| compound | symmetry | functional | calculated band gap E_g [eV] | measured |
|---|---|---|---|---|
| AuInSe2 | R-3m | DFT-HSE06 | 0.73 | - |
| Zn2HgSe3 | Cc, No. 9 | GW (G0W0 from HSE06) | 1.77 | - |
| InY3N2 | P63/mmc, No. 194 | DFT-HSE06 | 0.00 | - |
| InMg2AgTe4 | I-42m, No. 121 | DFT-HSE06 | 2.01 | - |
| BiBaCs | F-43m, No. 216 | HSE06 with spin-orbit coupling | 1.49 | - |
| ilmenite CdSnO3 | R-3 | DFT-HSE06 | 2.79 | band gap 3.07 eV (ilmenite) |
| rhombohedral sodium azide | - | DFT-HSE06 | 5.35 | - |
| Fe4MnTi | P3m1, No. 156 | DFT-r2SCAN | 0.00 | - |
| copper(I) phosphate (Cu3PO4) | P-3m1, No. 164 | DFT-HSE06 | 1.97 | - |
| Sn2TiO6 | P42/mnm, No. 136 | DFT-r2SCAN | 2.21 | - |
| Co2MnGe | Fm-3m | DFT-r2SCAN | 0.00 | band gap 0 eV (L21 Heusler, metallic, no gap) |
| sulvanite-type copper vanadium telluride | - | DFT-HSE06 | 1.10 | - |
| Pt4Pd3Ti | I4/mmm, No. 139 | DFT-r2SCAN | 0.00 | - |
| PaYO4 | I41/amd, No. 141 | DFT-r2SCAN | 3.22 | - |
| Al3YO6 | C2/c, No. 15 | DFT-HSE06 | 6.25 | - |
| Hf3Sr2O8 | C2/m, No. 12 | DFT-HSE06 | 5.95 | - |